First-principles data

With AM05, we obtain for the (10-10) surface of wurtzite BeO (P63mc) (9.3 Å film) an ionization energy of 7.45 eV.
With PET-OMAD-S (machine-learned potential), we obtain for cadmium tin phosphide (#156) a volume of 25.3 Å³/atom.
Calculations on a Cd substitutional on Tl (Cd(Tl)) (next to 1 As and 3 P) in TlAlPAs (#160) (1-in-8 replacement) with GGA-PBE yield a substitution energy of -0.38 eV.
Calculations on β-cristobalite silica (#122) with PBE+D4 yield a theoretical smallest direct gap of 7.322 eV. When SiO2 (P42/mnm) is measured, the optical gap is 8.75 eV (single crystal, 290 K, optical absorption threshold).
With GGA-PBEsol, we obtain for a Fe substitutional on Co (Fe(Co)) in CoNiSi4 (#123) (1-in-4 replacement) a density of states within about 0.4 eV of the Fermi level of 0.230 states/eV per atom.
Calculations on In3GaSbP3 (Amm2) with MACE-MPA-0 (machine-learned potential) yield an energy of formation of -0.22 eV/atom.
Calculations on a neutral Al antisite on the Ti site (Al(Ti)) in Ti2AlN (#194) (supercell size: 32 atoms, reference: pure elements) with GGA-PBEsol yield a defect formation energy of 2.02 eV.
Calculations on Fe6CoNiB8 (Pm) with r2SCAN+rVV10 yield a density of states within about 0.4 eV of the Fermi level of 0.584 states/eV per atom, a spin polarisation near the Fermi level of -33.35 % and a largest spin moment on one atom of 1.759 μB.
Calculations on a neutral H interstitial defect (H(i)) in wurtzite magnesium telluride (cell size N_atoms = 36) with HSEsol (remark: doubtful) yield a net spin moment of the cell of 1 μB.
With GGA-PBEsol, we obtain for the (100) surface of CrCS (Pmn21) (4.3 Å film) a mean distance to the nearest neighbour of 1.755 Å and a shortest distance between two atoms of 1.685 Å.
Calculations on VTaC2(10-10) (#166) (thickness t = 5.3 Å) with PET-OMat-S (machine-learned potential) yield a surface energy of 3.02 J/m2.
Calculations on Zr5TiO6 (P-6) with GGA-PBE yield a theoretical band gap of 0.00 eV.